Simulation summary

- TiNb₂C₂ (R-3m): DFT-PBEsol DOS near EF (about ±0.2 eV) 0.293 states/eV per atom, isotropic shear modulus μ (Hill approximation) 133.8 GPa, VRH-averaged elastic modulus E 338.2 GPa, elastic tensor component C11 444.8 GPa, elastic tensor component C12 125.0 GPa, elastic tensor component C13 138.2 GPa
- CsRbScInO₄ (P2/m): SevenNet-0 (machine-learned potential) average volume per atom 17 Å^3/atom
- B₇AlN₄P₄ (P3m1): DFT-r2SCAN formation enthalpy -0.5 eV per atom
- ordered Ge₀.₂₅Si₀.₇₅ (P-4m2), +2.4% uniaxial deformation along [100]: GFN1-xTB (tight binding) average volume per atom 23 Å^3/atom
- TaSi (Immm): MN15-L DOS near EF (about ±0.2 eV) 0.183 states/eV per atom, average Fermi velocity 3.938 10⁵ m/s
- ordered W₀.₅Mo₀.₅Si (Imm2): DFT-r2SCAN D_calc 9.423 g/cm^3, mean NN distance 2.510 angstrom, lattice parameter along the a axis 3.127 angstrom, lattice constant b 6.980 angstrom, c lattice constant 5.425 angstrom, mean bond length between the Mo site and its 12 nearest neighbours 2.821 angstrom
- AlPO₄ (aluminium orthophosphate) (P2₁), +1.2% biaxial strain parallel to (001): DFT-HSE06 min. optical phonon freq. at Γ (imag. as negative) 10.32 cm^-1
- ordered GeAs₀.₅P₀.₅ (I4₁md): HISS average volume per atom 19 Å^3/atom
- chalcopyrite lithium selenoindate: PET-MAD-S 1.6+D3(BJ) (machine-learned potential) mean phonon thermal conductivity κph at a temperature of 300 K 7.218 W/mK, 300 K lattice thermal conductivity (LTC) transverse to the c axis 6.745 W/mK, κL along the c axis at 300 K 8.163 W/mK, average lattice thermal conductivity of the isotopically pure crystal at 300 K 7.400 W/mK; vs experiment: LiInSe2 (Pna21): thermal conductivity = 4.9 W/(m K) (295 K)
- Ir₃InAl₂ (P4/mmm): DFT-PBEsol bulk resistivity at room temperature 5 micro-ohm cm
- MoPtNi₂ (Pmm2): HSE12s computed Eg 0.0 eV
- ordered Bi₂Te₀.₅Se₂.₅ (Cm): GFN1-xTB (tight binding) isotropic shear modulus μ (Hill approximation) 17.42 GPa, VRH-averaged elastic modulus E 46.62 GPa, highest Γ-point phonon frequency of the simulation cell 202.6 cm^-1, mixing energy relative to Bi₂Te₃ and Bi₂Se₃ in the R-3m structure -2.656 meV atom⁻¹, ν_VRH 0.338
- Co3GaAl2 (P4/mmm): DFT-PBEsol formation enthalpy -0.5 eV per atom
- Rh₇In (Fm-3m): PBEsol+SOC DOS near EF (about ±0.2 eV) 1.073 states/eV per atom
- Ba₂MgCdZn₂Se₆ (C2/m): DFT-PBEsol (remark: doubtful) hole effective mass (harmonic mean over directions) 0.460 m_0
- In₂AlN₃ (P3m1): DFT-r2SCAN computed lowest direct band-gap energy E_dir 0.693 eV
- Co₃Ni (P-6m2): vdW-DF-C09 net magnetic moment μ 1.4 μ_B/atom
- NaHS (sodium sulfhydrate) (R3m): DFT-HSE06 D_calc 1.792 g/cm^3, mean NN distance 1.758 angstrom, lattice parameter along the a axis 4.466 angstrom, c lattice constant 9.023 angstrom, mean bond length between the Na site and its 3 nearest neighbours 2.593 angstrom; vs experiment: NaHS (R-3m): density = 1.79 g/cm³ (given as specific gravity)
- In₄BAs₅ (I-4): DFT-r2SCAN computed lowest direct band-gap energy E_dir 0.473 eV
- RuCuTi₂ (Fm-3m): PET-OMAD-S (machine-learned potential) isotropic shear modulus μ (Hill approximation) 27.47 GPa, VRH-averaged elastic modulus E 78.06 GPa, elastic tensor component C11 176.1 GPa, elastic tensor component C12 158.7 GPa, elastic tensor component C44 56.33 GPa, ν_VRH 0.421
- HfTi₂Sn (Pmmm): PET-MAD-S 1.6 (machine-learned potential) isotropic shear modulus μ (Hill approximation) 53.03 GPa, VRH-averaged elastic modulus E 136.2 GPa, ν_VRH 0.284, isotropic aggregate VP 4.576 km/s, transverse sound velocity vt of the polycrystalline aggregate 2.514 km/s, ΘD (elastic) 310.3 K
- CuInSb (P3m1): SevenNet-l3i5 (machine-learned potential) (remark: without LO-TO splitting) top zone-centre optical mode 153 cm^-1
- SnO₂ (tin(IV) oxide) (Pnma): DFT-r2SCAN average volume per atom 12 Å^3/atom; vs experiment: SnO2 (P42/mnm): volume = 11.92 Å³/atom (diffraction)
- AgAlSiSe₄ (I-4): DFT-PBEsol ΘD (elastic) 240.5 K
- RbIrS₂ (R3m): PET-OMAD-S (machine-learned potential) compression modulus 75 GPa
- Ti3MoIr2 (Cmmm), +1% biaxial strain in the (001) plane: HISS DOS near EF (about ±0.2 eV) 0.116 states/eV per atom, E(ε) − E(0) 5.152 meV atom⁻¹, average in-plane stress (tensile positive) 5.545 GPa
- Al2SiSe (I-42d): MS2 CBM effective mass 0.37 m_0
- Re₃S₃SeTe₂ (Cm): r²SCAN+D3(BJ) largest single-site spin moment (m_max) 0.472 μ_B
- zinc-blende gallium monoarsenide, +3% uniaxial deformation along [001]: GFN1-xTB (tight binding) average volume per atom 24 Å^3/atom; vs experiment: unstrained GaAs (F-43m): volume = 22.59 Å³/atom (diffraction)
- NaTlFe₂Te₄ (C2): PET-OMat-S (machine-learned potential) (remark: doubtful: it relaxed to a cell whose proportions differ from the given one's by over 8%) isotropic shear modulus μ (Hill approximation) 2.80 GPa, VRH-averaged elastic modulus E 7.81 GPa, ν_VRH 0.395, isotropic aggregate VP 1.674 km/s, transverse sound velocity vt of the polycrystalline aggregate 0.699 km/s, ΘD (elastic) 75.12 K
- zinc metasilicate ilmenite, at a pressure of 2.5 GPa: DFT-PBEsol static k value 13
- SnPb3SSe3 (Pmm2): DFT-PBEsol isotropic shear modulus μ (Hill approximation) 26.07 GPa, VRH-averaged elastic modulus E 66.73 GPa, highest Γ-point phonon frequency of the simulation cell 187.2 cm^-1, ν_VRH 0.280, isotropic aggregate VP 3.339 km/s, transverse sound velocity vt of the polycrystalline aggregate 1.845 km/s